Calculated properties

When Mg6Cu2AuBi3 (Immm) is calculated with DFT-HSE06, the minimum optical phonon frequency ω_min at the Γ point (imaginary modes negative) is -31.68 cm-1.

When MgZn2SSe2 (I-4m2) (+2% biaxial strain in the (100) plane) is calculated with DFT-PBEsol, the minimum optical phonon frequency ω_min at the Γ point (imaginary modes negative) is 62.49 cm-1, the average lattice thermal conductivity at 300 K is 11.30 W m⁻¹ K⁻¹, the lattice thermal conductivity perpendicular to the c axis at 300 K is 12.97 W m⁻¹ K⁻¹ and the average lattice thermal conductivity of the isotopically pure crystal at 300 K is 11.76 W m⁻¹ K⁻¹.

We ran DFT-HSE06 on AuBO2 (C2/m) (on the lattice of AgBO2) and found that its minimum optical phonon frequency ω_min at the Γ point (imaginary modes negative) is 87.42 cm-1.

We ran MACE-MPA-0 (machine-learned potential) on Cd7S5SeTe (R3m) and found that its minimum optical phonon frequency ω_min at the Γ point (imaginary modes negative) is 26.73 cm-1.

When chalcopyrite MgSiN2 (I-42d) is calculated with DFT-r2SCAN, the minimum optical phonon frequency ω_min at the Γ point (imaginary modes negative) is 301.4 cm-1, the average lattice thermal conductivity at 300 K is 63.44 W m⁻¹ K⁻¹, the lattice thermal conductivity perpendicular to the c axis at 300 K is 65.70 W m⁻¹ K⁻¹, the lattice thermal conductivity κ_L along c at 300 K is 58.93 W m⁻¹ K⁻¹ and the average lattice thermal conductivity of the isotopically pure crystal at 300 K is 67.77 W m⁻¹ K⁻¹. As measured, MgSiN2 (Pna21) has a thermal conductivity of 23 W/(m K) (ceramic, 300 K), a thermal conductivity of 21.9 W/(m K) (ceramic) and a thermal conductivity of 23 W/(m K) (polycrystal, 300 K).

We ran DFT-PBEsol on WNi2Al (P4/mmm) and found that its minimum optical phonon frequency ω_min at the Γ point (imaginary modes negative) is 147.3 cm-1, its ρ_ph(300 K) in the ab plane is 15.19 uOhm cm, its phonon-limited electrical resistivity ρ_c at 300 K is 26.81 uOhm cm, its e-ph coupling constant is 0.581 and its mean free path of electrons at 300 K is 4.676 nm.

We ran DFT-r2SCAN on La2Ru2GeSi (P4mm) (at p = 2 GPa) and found that its minimum optical phonon frequency ω_min at the Γ point (imaginary modes negative) is 97.24 cm-1.

When Ba3MgO4 (Pmmm) is calculated with DFT-PBEsol, the minimum optical phonon frequency ω_min at the Γ point (imaginary modes negative) is -271.6 cm-1.

We ran DFT-PBEsol on NbVIr2O8 (Immm) and found that its minimum optical phonon frequency ω_min at the Γ point (imaginary modes negative) is -65.68 cm-1.

We ran DFT-PBEsol on CsNbTeO6 (P312) and found that its minimum optical phonon frequency ω_min at the Γ point (imaginary modes negative) is 37.02 cm-1, its average ε_∞ is 3.583, its long-wavelength index of refraction (isotropic average) is 1.893 and its extraordinary minus ordinary refractive index is -0.386.

We ran SevenNet-l3i5 (machine-learned potential) on Zn3PtSn8 (Pm-3m) and found that its minimum optical phonon frequency ω_min at the Γ point (imaginary modes negative) is 24.15 cm-1.

When wurtzite CdO (P63mc) (+2% uniaxial strain along [1-100]) is calculated with DFT-PBEsol, the minimum optical phonon frequency ω_min at the Γ point (imaginary modes negative) is 55.76 cm-1.

We ran DFT-PBEsol on LuScNb2O8 (I-4m2) (at the lattice parameters of LuScV2O8) and found that its minimum optical phonon frequency ω_min at the Γ point (imaginary modes negative) is -101.5 cm-1.

We ran DFT-PBEsol on SrLaCu2P2 (P-3m1) and found that its minimum optical phonon frequency ω_min at the Γ point (imaginary modes negative) is 101.6 cm-1, its ρ_ph(300 K) in the ab plane is 32.88 uOhm cm, its phonon-limited electrical resistivity ρ_c at 300 K is 510.2 uOhm cm, its e-ph coupling constant is 0.280 and its mean free path of electrons at 300 K is 6.319 nm.

We ran MACE-MPA-0 (machine-learned potential) on Heusler HfCo2Ga (under uniaxial strain of -3% in the [111] direction) and found that its minimum optical phonon frequency ω_min at the Γ point (imaginary modes negative) is 187.8 cm-1.

We ran DFT-PBEsol on LaZnAl (Imm2) ((001)-plane biaxial strain: -2%) and found that its minimum optical phonon frequency ω_min at the Γ point (imaginary modes negative) is 65.53 cm-1.

When ScAl2N3 (P3m1) (at p = 8 GPa) is calculated with DFT-r2SCAN, the minimum optical phonon frequency ω_min at the Γ point (imaginary modes negative) is 114.7 cm-1, the average lattice thermal conductivity at 300 K is 93.88 W m⁻¹ K⁻¹, the lattice thermal conductivity perpendicular to the c axis at 300 K is 120.8 W m⁻¹ K⁻¹, the lattice thermal conductivity κ_L along c at 300 K is 40.10 W m⁻¹ K⁻¹ and the average lattice thermal conductivity of the isotopically pure crystal at 300 K is 93.97 W m⁻¹ K⁻¹.

When tetragonal perovskite BaPbO3 is calculated with MACE-MPA-0 (machine-learned potential), the minimum optical phonon frequency ω_min at the Γ point (imaginary modes negative) is -54.90 cm-1.

When In2PSb (I-42d) is calculated with PET-MAD-S 1.6 (machine-learned potential), the minimum optical phonon frequency ω_min at the Γ point (imaginary modes negative) is 49.25 cm-1, the average lattice thermal conductivity at 300 K is 12.60 W m⁻¹ K⁻¹, the lattice thermal conductivity perpendicular to the c axis at 300 K is 12.73 W m⁻¹ K⁻¹, the lattice thermal conductivity κ_L along c at 300 K is 12.32 W m⁻¹ K⁻¹ and the average lattice thermal conductivity of the isotopically pure crystal at 300 K is 12.65 W m⁻¹ K⁻¹.

When InAl4P5 (Imm2) (+6.75% [100]/[001] shear strain) is calculated with DFT-PBEsol, the minimum optical phonon frequency ω_min at the Γ point (imaginary modes negative) is 71.16 cm-1.

We ran DFT-HSE06 on SrLaPt2Zn2 (P-3m1) and found that its minimum optical phonon frequency ω_min at the Γ point (imaginary modes negative) is 54.07 cm-1.

When Mg2C3 (C2/m) (+1.5% biaxial strain in the (100) plane) is calculated with DFT-HSE06, the minimum optical phonon frequency ω_min at the Γ point (imaginary modes negative) is 220.8 cm-1.

We ran DFT-PBEsol on Be2Zn3S4Se (I-4m2) and found that its minimum optical phonon frequency ω_min at the Γ point (imaginary modes negative) is 71.99 cm-1, its average ε_∞ is 5.967, its long-wavelength index of refraction (isotropic average) is 2.443 and its extraordinary minus ordinary refractive index is 0.017.

We ran r2SCAN+D3(BJ)-ATM on MgB2C2 (Pnnm) and found that its minimum optical phonon frequency ω_min at the Γ point (imaginary modes negative) is 153.8 cm-1, its average ε_∞ is 7.711 and its long-wavelength index of refraction (isotropic average) is 2.777.